DFT results

## Cu2CaP2 (No. 139), neutral V(Cu), calculated in a cell of 25 atoms
r2SCAN results
DOS near EF (about ±0.4 eV): 0.177 states/eV per atom

## NiFeY2Ge4 (No. 38), (010) surface plane, film 4.1 angstroms in thickness
MACE-MPA-0 (machine-learned potential) results
remark: doubtful: the cells may differ in a second way, such as a distortion that only some of them made, so their differences needn't come from the stated change
surface energy σ: 1.10 J/m^2

## Ga4Ir5Nb (No. 123)
HSE06 results
DOS near EF (about ±0.2 eV): 0.210 states/eV per atom

## W3Nb4 (No. 1), neutral V(Nb) (site 2 of 4), 35-site supercell, μ_W at the W-rich limit
r2SCAN results
formation enthalpy: 4.16 eV

## Ni4Pt3Fe (No. 71), (010) surface plane, film 9.4 angstroms in thickness
r²SCAN+rVV10 results
DOS near EF (about ±0.2 eV): 0.857 states/eV per atom
largest on-site spin moment: 3.543 μB

## Mo3W2Ta3P8 (No. 6), neutral V(P) (site 8 of 8), 32 atoms per supercell, pure elements as reference
HSE06 results
remark: doubtful: it includes the strain energy of another functional's geometry
formation enthalpy: 3.87 eV

## ZnLaSi (No. 119)
MACE-MPA-0 (machine-learned potential) results
remark: without LO-TO splitting
highest Γ-point phonon frequency: 388 cm⁻¹

## wolframite-type MoZnO4, Sb(Mo), sublattice concentration 1/4
PBEsol results
calculated largest Eg near the Fermi energy: 2.153 eV
calculated electronic gap between occupied and empty levels: 0.000 eV
measured: MoZnO4 (P2/c): optical gap 3.17 eV (at an unstated temperature, by optical absorption, on a powder of microcrystals)